Computed values

[GW (G0W0@PBEsol)] ordered W0.5Mo0.5S1.5Se0.5 (space group P3m1, #156): calculated VBM–CBM gap = 1.2 eV
[GGA-PBE] InCrO3 (space group R3c, #161), +2% biaxial strain in the (10-10) plane: calculated VBM–CBM gap = 0.8 eV
[HSE06+SOC] half-Heusler NbRuSb (space group F-43m): calculated VBM–CBM gap = 1.0 eV
[HSE] alpha-germanium monoselenide (space group Pnma, #62): calculated VBM–CBM gap = 1.2 eV [lab value: band gap 1.2 eV (optical)]
[GGA-PBE] ZrRu2Nb2N5 (space group Imm2), at 10 GPa: calculated VBM–CBM gap = 0.0 eV
[GGA-PBE] SnSiGe2 (space group Pm), +0.75% biaxial strain in the (100) plane: calculated VBM–CBM gap = 0.0 eV
[GGA-PBE] rutile magnesium fluoride (space group P42/mnm, #136), +0.8% uniaxial strain along [110]: calculated VBM–CBM gap = 6.8 eV [lab value: unstrained MgF2 (P42/mnm): band gap 12.4 eV (reflectance)]
[HSE06@PBE] SnGe3Br8 (space group P-6m2): calculated VBM–CBM gap = 2.3 eV
[GGA-PBEsol] CuPd5P2As2 (space group Fmm2, #42), -1.2% biaxial strain in the (010) plane: calculated VBM–CBM gap = 0.0 eV
[HSE06@PBE] 2H-PbI2 (space group P-3m1), -2.4% biaxial strain in the (0001) plane: calculated VBM–CBM gap = 2.8 eV [lab value: unstrained PbI2 (hexagonal, P-3m1): band gap 2.3 eV (300 K, direct)]
[vdW-DF2] CdHgBe3Se5 (space group Imm2), +2.4% uniaxial strain along [100], other dimensions held: calculated VBM–CBM gap = 1.3 eV
[PBE0@PBE] CsLuS2 (space group R-3m, #166): calculated VBM–CBM gap = 3.7 eV
[HSE06@PBE] orthorhombic perovskite calcium hafnate, +1.5% biaxial strain in the (100) plane, other dimensions held: calculated VBM–CBM gap = 6.4 eV
[rev-vdW-DF2] CuAlAs2P2 (space group C2), -1.5% biaxial strain in the (001) plane: calculated VBM–CBM gap = 1.0 eV
[GW (G0W0@PBE)] stishovite (silicon dioxide) (space group P42/mnm, #136), +2.25% shear strain between [110] and [001]: calculated VBM–CBM gap = 7.8 eV [lab value: unstrained SiO2 (P42/mnm): optical gap 8.75 eV (single crystal, 290 K, optical absorption threshold)]
[LAK] Pb3SnTi2O9 (space group Cm): calculated VBM–CBM gap = 2.8 eV
[HSE06@PBE] CsTlBr3 (space group Fm-3m): calculated VBM–CBM gap = 0.9 eV
[GGA-PBE] EuOs4Sb12 (space group Im-3), +3% uniaxial strain along [111], other dimensions held: calculated VBM–CBM gap = 0.0 eV
[PBE+D3(BJ)] B3Al2As5 (space group C2, #5): calculated VBM–CBM gap = 1.0 eV
[GGA-PBEsol] YScInN3 (space group Imm2, #44), on the lattice of YScGaN3: calculated VBM–CBM gap = 1.1 eV
[HSEsol] CsSb2Se4 (space group P-1, #2), +3% biaxial strain in the (001) plane (remark: doubtful: the step to a band edge, which was taken from another method's bands, may not hold here): calculated VBM–CBM gap = 1.5 eV
[GGA-PBEsol] CuNi3Zn4 (space group I4/mmm), -0.8% biaxial strain in the (001) plane: calculated VBM–CBM gap = 0.0 eV
[r²SCAN] trigonal Se (space group P3121): calculated VBM–CBM gap = 1.3 eV [lab value: band gap 1.8 eV (0 K)]
[GGA-PBE] Bi2TaSbO8 (space group Cm): calculated VBM–CBM gap = 2.7 eV
[LAK] YScN2 (space group Cm, #8): calculated VBM–CBM gap = 0.7 eV
[PBE+D4] ordered Ga0.6Al0.4Sb (space group R3m, #160): calculated VBM–CBM gap = 0.4 eV [lab value: Ga0.6Al0.4Sb (alloy, F-43m): band gap 1.16 eV (300 K, cast ingot, p-type 8.6e17 to 2.8e18 cm-3, optical)]
[r²SCAN] CrTiCN (space group P4/mmm, #123) (remark: not the ground state): calculated VBM–CBM gap = 0.0 eV
[HSE06@PBE] ordered Sn0.5Ge0.25Si0.25O2 (space group Pm, #6), +1% biaxial strain in the (001) plane: calculated VBM–CBM gap = 2.8 eV
[BLYP] Zr10Sn7 (space group P-31m, #162): calculated VBM–CBM gap = 0.0 eV
[optB88-vdW] HfVNb2N4 (space group Pmm2, #25): calculated VBM–CBM gap = 0.0 eV
[optB88-vdW] Pd5Hg (space group P3m1), +1% biaxial strain in the (11-20) plane: calculated VBM–CBM gap = 0.0 eV
[GGA-PBE] zinc-blende GaAs (space group F-43m), +4.5% uniaxial strain along [110], other dimensions held: calculated VBM–CBM gap = 0.0 eV [lab value: unstrained GaAs (zincblende, F-43m): band gap 1.43 eV]